{"formula": "kyawthuite (bismuth antimonate)", "case": "+1% equibiaxial strain in (001)", "xc": "DFT-PBEsol", "total (electronic + ionic) dielectric constant": 22.3, "experiment": "unstrained BiSbO4 (C2/c): static permittivity 20.1 (powder, dielectric measurement at 1 MHz)"}
{"formula": "ferroelectric lithium metatantalate", "xc": "DFT-PBEsol", "total (electronic + ionic) dielectric constant": 40.6, "experiment": "static permittivity 42 (single crystal, X-cut 112° Y-propagation SAW substrate)"}
{"formula": "Li2GeTeO6", "sg": "R3", "case": "on the lattice of Li2ZrTeO6", "xc": "DFT-PBE", "remark": "doubtful", "total (electronic + ionic) dielectric constant": 25.8}
{"formula": "trigonal Ga5ScN6", "sg": "P3m1", "case": "with the lattice vectors of Ga5AlN6", "xc": "DFT-PBE", "total (electronic + ionic) dielectric constant": 10.7}
{"formula": "cubic CsI (caesium iodide)", "sg": "Pm-3m", "case": "with the lattice vectors of CsBr", "xc": "DFT-PBE", "total (electronic + ionic) dielectric constant": 6.3, "experiment": "unstrained CsI (CsCl structure, Pm-3m): static permittivity 6.62 (350 K)"}
{"formula": "RbBr", "sg": "Pm-3m", "xc": "DFT-PBEsol", "total (electronic + ionic) dielectric constant": 7.8, "experiment": "RbBr (phase not stated): static permittivity 4.9 (single crystal, 293 K, at 1 kHz)"}
{"formula": "cubic VCoSi", "sg": "F-43m", "case": "(001) in-plane biaxial strain of +3%, no out-of-plane cell relaxation", "xc": "DFT-r2SCAN", "remark": "doubtful", "total (electronic + ionic) dielectric constant": 42.7}
{"formula": "rhombohedral Cs4HgP2", "sg": "R-3m", "xc": "DFT-PBEsol", "remark": "doubtful", "total (electronic + ionic) dielectric constant": 9.3}
{"formula": "rhombohedral ZnSiN2 (zinc silicon nitride)", "sg": "R-3m", "xc": "DFT-PBEsol", "total (electronic + ionic) dielectric constant": 42.1}
{"formula": "GaP (gallium monophosphide)", "xc": "PBE+D3", "total (electronic + ionic) dielectric constant": 12.7, "experiment": "static permittivity 11.1 (cubic)"}
{"formula": "monoclinic Sc4AlInN6", "sg": "Pm", "xc": "DFT-PBEsol", "remark": "doubtful", "total (electronic + ionic) dielectric constant": 47.1}
{"formula": "gamma-trisilicon tetranitride", "case": "at 6 gigapascals", "xc": "DFT-PBEsol", "total (electronic + ionic) dielectric constant": 12.1, "experiment": "Si3N4 (amorphous) at ambient pressure: static permittivity 7 (low-frequency)"}
{"formula": "Mg4S2SeTe", "sg": "P3m1", "case": "-4.5% biaxial strain in the (0001) plane", "xc": "DFT-PBE", "remark": "doubtful", "total (electronic + ionic) dielectric constant": 7.2}
{"formula": "tetragonal TiSiO4 (titanium orthosilicate)", "sg": "I-4", "case": "with the lattice vectors of SnSiO4", "xc": "DFT-PBE", "total (electronic + ionic) dielectric constant": 5.1, "experiment": "Ti0.5Si0.5O2 (alloy): static permittivity 23 (sol-gel film calcined at 600 C, 0.5 kHz to 13 MHz, approximate)"}
{"formula": "monoclinic Mg4GeSiO8", "sg": "C2/m", "case": "with the lattice vectors of Mg4SnSiO8", "xc": "DFT-PBE", "total (electronic + ionic) dielectric constant": 17.2}
{"formula": "Ba2PCl", "sg": "R-3m", "case": "+1.5% biaxial strain in the (10-10) plane", "xc": "DFT-PBEsol", "remark": "doubtful", "total (electronic + ionic) dielectric constant": 17.6}
{"formula": "trigonal ordered Ga0.5Al0.5P", "sg": "P3m1", "case": "at 0.5 gigapascals", "xc": "DFT-PBEsol", "total (electronic + ionic) dielectric constant": 11.5}
{"formula": "Zn2SSe", "sg": "P3m1", "case": "-4.5% biaxial strain in the (0001) plane", "xc": "DFT-PBE", "remark": "doubtful", "total (electronic + ionic) dielectric constant": 9.3}
{"formula": "orthorhombic Sn2GeSiO8", "sg": "Cmm2", "xc": "DFT-PBEsol", "total (electronic + ionic) dielectric constant": 14.4}
{"formula": "3C-germanium carbide", "xc": "DFT-r2SCAN", "total (electronic + ionic) dielectric constant": 10.5}
{"formula": "zincblende gallium mononitride", "xc": "DFT-PBE", "total (electronic + ionic) dielectric constant": 11.1, "experiment": "static permittivity 9.3 (zincblende)"}
{"formula": "ZnSe (zinc monoselenide)", "case": "+2.4% equibiaxial strain in (001)", "xc": "DFT-PBEsol", "remark": "doubtful", "total (electronic + ionic) dielectric constant": 10.7, "experiment": "unstrained ZnSe (F-43m): static permittivity 9.1 (clamped)"}
{"formula": "tetragonal Li2CdGeSe4", "sg": "I-42m", "xc": "DFT-PBE", "total (electronic + ionic) dielectric constant": 9.5}
{"formula": "LiH2N", "sg": "Fddd", "xc": "PBE+D3(BJ)", "total (electronic + ionic) dielectric constant": 6.2}